Simulation summary

| formula | symmetry | case | method | remark | calculated band gap [eV] | measured |
|---|---|---|---|---|---|---|
| RbSc(SeO3)2 | P63mc | on the r2SCAN structure | HISS | - | 6.75 | optical gap 4.9 eV (298 K, UV-vis diffuse reflectance) |
| triclinic CuWO4 | - | - | DFT-PBE | - | 0.75 | band gap 2.3 eV (triclinic, wolframite-related, 300 K, optical absorption) |
| Sn2P2Se6 | P2_1/c | structure from r2SCAN with the rVV10 vdW correction | HISS | - | 1.93 | band gap 1.73 eV (single crystal) |
| Ba2InSbSe5 | Cmc2_1 | structure from r2SCAN with the rVV10 vdW correction | HISS | - | 1.72 | band gap 1.92 eV (powder) |
| Pb2V2O5(SeO3)2 | P-1 | on the r2SCAN structure | HSE06 with spin-orbit coupling | - | 3.63 | Pb2V2O5(SeO3)2 (triclinic): band gap 2.39 eV |
| rock-salt CaTe | Fm-3m | on the r2SCAN+rVV10 structure | DFT-HSE06 | - | 2.28 | optical gap 4.1 eV |
| bixbyite Y2O3 | - | - | B3LYP | - | 5.99 | band gap 5.6 eV (approximate) |
| Li3BO3 | P21/c | - | PBE0 | - | 7.98 | - |
| wolframite-type InTaO4 | - | with r2SCAN cell and atomic positions | r²SCAN0 | - | 6.47 | - |
| UO | Fm-3m | - | r²SCAN+D3 | - | 0.00 | - |
| thenardite (Na2SO4) | - | with r2SCAN cell and atomic positions | G0W0 from r²SCAN | - | 9.20 | - |
| marcasite-type CrSb2 | - | - | r²SCAN, corrected for spin-orbit coupling | - | 0.00 | band gap 0.16 eV (marcasite/loellingite type, 300 to 550 K, thermal gap, from slope Eg/2kT, resistivity vs temperature) |
| Pb2MnO4 | P-42_1c | - | HSE06+D3 | - | 2.65 | - |
| rock-salt CaSe | - | structure from r2SCAN with the rVV10 vdW correction | G0W0 from r²SCAN | - | 4.07 | band gap 3.85 eV (NaCl type, single crystal, 2 K, indirect, X conduction band to Γ valence band) |
| NaInSe2 | R-3m | with r2SCAN cell and atomic positions | G0W0 from HSE06 | - | 2.43 | - |
| Ca2CuO3 | Immm | - | optB88-vdW | - | 0.25 | band gap 1.7 eV (electron spectroscopy) |
| β-NaFeO2-type LiGaS2 | - | - | DFT-r2SCAN | - | 3.66 | band gap 4.15 eV |
| WOCl4 | I4 | - | optB86b-vdW | - | 1.84 | - |
| double perovskite Cs2NaFeCl6 | Fm-3m | - | r²SCANh | - | 2.79 | band gap 2.07 eV |
| γ-Ge3N4 | - | with r2SCAN cell and atomic positions | DFT-HSE06 | - | 3.44 | - |
| monoclinic HfO2 | P2_1/c | - | revTPSS | - | 4.10 | band gap 5.7 eV (monoclinic) |
| CsBiGeS4 | P2_1/c | structure from r2SCAN with the rVV10 vdW correction | mTASK | - | 2.88 | CsBiGeS4 (monoclinic): band gap 2.28 eV |
| CdCr2Se4 spinel | - | - | revTPSS | - | 0.54 | band gap 1.3 eV (300 K) |
| CsCl-type TlBr | Pm-3m | - | r²SCANh | - | 2.80 | band gap 2.8 eV |
| ThSi2-type BaGe2 | I41/amd | - | HSE06+D3 | - | 0.00 | BaGe2 (orthorhombic, Pnma): band gap 1.0 eV |
| antifluorite K2S | - | - | BLYP | - | 2.24 | - |
| Ba4B11O20F | Cmc2_1 | with r2SCAN cell and atomic positions | LC-ωPBE | - | 12.30 | - |
| MnV2O4 | Fd-3m | - | vdW-DF2 | - | 0.00 | - |
| BaSrTi2O6 | Fm-3m | on the r2SCAN structure | r²SCAN0 | - | 4.32 | Ba0.5Sr0.5TiO3 (alloy, Pm-3m): optical gap 3.2 eV (film, spin-coated at 8000 rpm on Si, annealed at 850 C, Tauc plot from reflectance) |
| PrLuSe3 | Cmcm | structure from r2SCAN with the rVV10 vdW correction | B3LYP | 4f levels left out | 1.57 | optical gap 1.56 eV (at an unstated temperature, by diffuse reflectance) |
| Rb2CO3 | P2_1/c | - | HSEsol | - | 5.16 | - |
| YbB6 | Pm-3m | - | vdW-DF-cx | - | 0.00 | band gap 0.3 eV (approximate, between B 2p valence and Yb 5d conduction states) |